Simulation summary

| compound | symmetry | system | method | remark | result | expt. |
|---|---|---|---|---|---|---|
| strontium ruthenium selenide (SrRuSe3) | Imma | - | DFT (r2SCAN) | - | density of states within about 0.2 eV of the Fermi level 0.793 states/eV per atom | - |
| tantalum nitride (TaN) | P63/mmc | constrained to the ZrN lattice | DFT-PBE | - | density of states within about 0.2 eV of the Fermi level 0.284 states/eV per atom | - |
| lithium titanium molybdenum oxide (Li2TiMoO6) | P4/mmm | P = 20 GPa | vdW-DF | doubtful | density of states within about 0.2 eV of the Fermi level 0.080 states/eV per atom | - |
| anti-CdI2-type Ti2O | P-3m1 | +1.5% (0001) biaxial strain, out-of-plane dimension fixed | DFT (LDA) | - | density of states within about 0.2 eV of the Fermi level 0.366 states/eV per atom; energy relative to the unstrained cell 7.652 meV/atom; mean in-plane stress, positive in tension 6.697 GPa | - |
| intermetallic WMo | C2/m | ε_[010] = +1%, uniaxial | WC | - | density of states within about 0.2 eV of the Fermi level 0.540 states/eV per atom | - |
| La2RuAlO6 | P4/mmm | at 6 GPa | DFT-PBEsol | - | density of states within about 0.2 eV of the Fermi level 0.341 states/eV per atom | - |
| Pr2CuO4 | I4/mmm | +3.6% shear strain between [100] and [001] | DFT-PBEsol | - | density of states within about 0.2 eV of the Fermi level 1.934 states/eV per atom; spin polarisation near the Fermi level 96.32 %; largest spin moment on one atom 1.687 μB; energy relative to the unstrained cell 2.080 meV/atom; shear stress 1.437 GPa | unstrained Pr2CuO4 (I4/mmm): ordered moment = 0.4 μB (for Cu, neutron scattering) |
| TiMoN2 | P63/mmc | - | AM05 | - | density of states within about 0.2 eV of the Fermi level 0.594 states/eV per atom | - |
| Mn2SbAs | P-6m2 | - | DFT-PBEsol | - | density of states within about 0.2 eV of the Fermi level 0.592 states/eV per atom; mean Fermi velocity 3.733 10⁵ m/s; spin polarisation near the Fermi level -2.49 %; largest spin moment on one atom 3.012 μB | - |
| FeCSe3 | R-3c | - | DFT (r2SCAN) | - | density of states within about 0.2 eV of the Fermi level 0.283 states/eV per atom; spin polarisation near the Fermi level 26.38 %; largest spin moment on one atom 1.960 μB | - |
| WC-type NbN | P-6m2 | +0.75% equibiaxial strain in (0001) | DFT (LDA) | - | density of states within about 0.2 eV of the Fermi level 0.129 states/eV per atom; energy relative to the unstrained cell 3.040 meV/atom; mean in-plane stress, positive in tension 5.911 GPa | - |
| intermetallic Pd3Al | Pm-3m | constrained to the Ni3Al lattice | WC | - | density of states within about 0.2 eV of the Fermi level 0.595 states/eV per atom; mean Fermi velocity 4.547 10⁵ m/s | - |
| hafnium tantalum carbide (HfTaC2) | P4/mmm | P = 5 GPa | DFT (r2SCAN) | - | density of states within about 0.2 eV of the Fermi level 0.248 states/eV per atom | - |
| Na | Im-3m | - | DFT (r2SCAN) | - | density of states within about 0.2 eV of the Fermi level 0.443 states/eV per atom; mean Fermi velocity 11.20 10⁵ m/s; shear modulus (Hill average) 2.81 GPa; Young's modulus (Hill average) 7.50 GPa; elastic constant C11 8.62 GPa; elastic constant C12 7.11 GPa | shear modulus = 2.53 GPa (bcc, 298 K), Young's modulus = 6.8 GPa (bcc), C11 = 7 GPa (single crystal, 300 K), C12 = 6.2 GPa (single crystal, 298 K, adiabatic) |
| intermetallic Ba3LaBi2 | Immm | - | DFT-PBE | - | density of states within about 0.2 eV of the Fermi level 0.959 states/eV per atom | - |
| 1T-PdTe2 | - | P = 6 GPa | DFT (r2SCAN) | - | density of states within about 0.2 eV of the Fermi level 0.439 states/eV per atom; mean Fermi velocity 7.346 10⁵ m/s; melting point 1156 K | PdTe2 (P-3m1) at ambient pressure: melting point = 1025 K |
| PtPdSi2 | Pmc21 | -2% uniaxial strain along [001] | revTPSS | - | density of states within about 0.2 eV of the Fermi level 0.251 states/eV per atom | - |
| lanthanum manganese germanide (LaMn2Ge2) | I4/mmm | - | DFT-PBEsol | - | density of states within about 0.2 eV of the Fermi level 0.682 states/eV per atom; spin polarisation near the Fermi level -32.02 %; largest spin moment on one atom 2.118 μB | ordered moment = 3.13 μB (for Mn, roughly, the total of in-plane spiral and ferromagnetic components, at 28 K, by neutron diffraction, on a powder) |
| Sn2CSi | P21/m | - | r2SCAN+rVV10 | - | density of states within about 0.2 eV of the Fermi level 0.067 states/eV per atom | - |
| strontium palladium oxide (SrPdO2) | P4/mmm | - | AM05 | - | density of states within about 0.2 eV of the Fermi level 0.530 states/eV per atom; mean Fermi velocity 2.544 10⁵ m/s | - |
| rutile WO2 | P42/mnm | - | DFT (r2SCAN) | - | density of states within about 0.2 eV of the Fermi level 0.239 states/eV per atom; shear modulus (Hill average) 164.2 GPa; Young's modulus (Hill average) 420.3 GPa; elastic constant C11 469.5 GPa; elastic constant C12 350.2 GPa; elastic constant C13 168.3 GPa | - |
| hafnium titanium nitride (HfTiN2) | Pmmn | - | DFT-PBEsol | - | density of states within about 0.2 eV of the Fermi level 0.325 states/eV per atom | - |
| tantalum niobium nitride (TaNbN2) | P4/mmm | - | DFT-PBE | - | density of states within about 0.2 eV of the Fermi level 0.413 states/eV per atom; mean Fermi velocity 8.438 10⁵ m/s | - |
| PdCoOS | R3m | - | DFT (r2SCAN) | doubtful | density of states within about 0.2 eV of the Fermi level 0.229 states/eV per atom | - |
| intermetallic AuInSn2 | P-3m1 | - | DFT-PBE | - | density of states within about 0.2 eV of the Fermi level 0.371 states/eV per atom; mean Fermi velocity 9.171 10⁵ m/s | - |
| tungsten molybdenum nitride (WMoN2) | Pmm2 | ε_[010] = -0.75%, uniaxial | r2SCAN+rVV10 | - | density of states within about 0.2 eV of the Fermi level 0.509 states/eV per atom; mean Fermi velocity 5.476 10⁵ m/s; energy relative to the unstrained cell 1.081 meV/atom; uniaxial stress, positive in tension -4.561 GPa | - |
| β-NiZn | Pm-3m | - | DFT (r2SCAN) | - | density of states within about 0.2 eV of the Fermi level 0.565 states/eV per atom; mean Fermi velocity 4.547 10⁵ m/s | - |
| hafnium titanium nitride (Hf2TiN3) | P-3m1 | - | DFT-PBE | - | density of states within about 0.2 eV of the Fermi level 0.349 states/eV per atom | - |
| intermetallic IrCo2Ga3 | P4/mmm | - | vdW-DF-C09 | - | density of states within about 0.2 eV of the Fermi level 0.464 states/eV per atom; spin polarisation near the Fermi level 17.12 %; largest spin moment on one atom 0.262 μB | - |
| Pt | Fm-3m | - | DFT-PBEsol | - | density of states within about 0.2 eV of the Fermi level 1.791 states/eV per atom; mean Fermi velocity 4.319 10⁵ m/s; shear modulus (Hill average) 67.43 GPa; Young's modulus (Hill average) 187.8 GPa; elastic constant C11 360.5 GPa; elastic constant C12 255.3 GPa | shear modulus = 61 GPa (fcc), Young's modulus = 168 GPa (293 K), C11 = 347 GPa (cubic, single crystal, 298 K), C12 = 251 GPa (cubic, single crystal, 298 K) |
| L12 TaIr3 | - | - | RPBE | - | density of states within about 0.2 eV of the Fermi level 0.367 states/eV per atom; mean Fermi velocity 5.946 10⁵ m/s | - |
| Li2AgBi | Fm-3m | - | DFT-PBEsol | - | density of states within about 0.2 eV of the Fermi level 0.316 states/eV per atom; mean Fermi velocity 7.313 10⁵ m/s | - |